* Ta6ReAu [Pm-3], face: (1 1 1): r²SCAN+rVV10 surface energy of the lowest termination of (111) 2.60 J/m², work function of the lowest termination of (111) 4.01 eV
* SbOBr [P4/nmm]: HSE06+D3 volume 19.0 Å³/atom
* orthorhombic Zr3Fe4Si4 [Immm]: r2SCAN meta-GGA shear modulus 96 GPa, Young's modulus 238 GPa
* (111) monoclinic Cu2Ge3O8 surface [C2/m]: r²SCAN+U surface energy 0.84 J/m2
* CaHfN2 [R-3m]: HSE06 hybrid DFT calculated least direct gap 2.31 eV, calculated band gap with spin-orbit coupling 1.39 eV
* LiAg3Cu4Al8Te16 [I-4]: HSEsol volume 28.2 Å³/atom
* SrRh3Zn2 [P6/mmm], (21-30) surface: r²SCAN+rVV10 work function 3.55 eV
* Lu3Fe7Co2 [R-3m], (10-14) surface: r2SCAN meta-GGA work function 3.42 eV
* CdBe4Te5 [I-4]: DD-r²SCANH with spin-orbit coupling excess of the least direct gap over the band gap by DD-r2SCANH 0.67 eV
* Dy5SiS5 [Cm], (10-1) surface: r2SCAN meta-GGA adsorption energy of whole NH3 in r2SCAN -1.06 eV
* tetragonal Ta2Co [I4/mcm]: r2SCAN meta-GGA shear modulus 83 GPa, Young's modulus 222 GPa
* PrMgRh [Pnma]: r2SCAN meta-GGA volume 22.1 Å³/atom [observed: volume 21.75 Å³/atom (diffraction)]
* tetragonal ordered Hg0.2Cd0.8Te [I-4]: G0W0 with spin-orbit coupling calculated band gap 1.12 eV [observed: Hg0.2Cd0.8Te (alloy, F-43m): band gap 1.05 eV (300 K, optical transmission)]
* 2H-CuScO2 [P63/mmc], (10-10) surface: r²SCAN+U+rVV10 ionization potential 5.34 eV
* trigonal Mg5In2Se8 [P-3m1]: r²SCAN+rVV10 volume 23.4 Å³/atom
* (11-20) hexagonal Nb7Ru6B8 surface [P6/m]: r2SCAN meta-GGA work function 4.50 eV
* monoclinic CuGe2As3 [Cc]: GGA-PBEsol volume 21.8 Å³/atom
* triclinic Ca16CuSi7O32 [P1]: r2SCAN meta-GGA density 3.39 g/cm³, energy above competing phases 44 meV/atom, cohesive energy 6.01 eV/atom
* (10-1) monoclinic Ag2CO3 surface [P21/m]: r2SCAN meta-GGA ionization potential 4.92 eV
* La3NiPt [P21/m]: r2SCAN meta-GGA (remark: the magnetic order is undecided) largest atomic moment 0.06 μB, magnetisation 0.01 T, size of the spin polarisation at Fermi level 13 %, lead of parallel spins over the best other order 2 meV per magnetic atom
* cubic Ta6RhAu [Pm-3]: r2SCAN meta-GGA bulk modulus 227 GPa
* rhombohedral CdUO4 [R-3m]: r2SCAN meta-GGA shear modulus 50 GPa, Young's modulus 136 GPa
* triclinic Cu7ZnCr8O32 [P-1]: r²SCAN+U calculated band gap 1.65 eV
* AgZn2GaSe4 [I-42m]: a search for surface states (r²SCAN+rVV10) (remark: may differ on a face or cut of like energy) calculated reach of empty surface states into the gap 0.00 eV, calculated reach of filled surface states into the gap 0.00 eV, calculated part of the gap that surface states fill 0.00 eV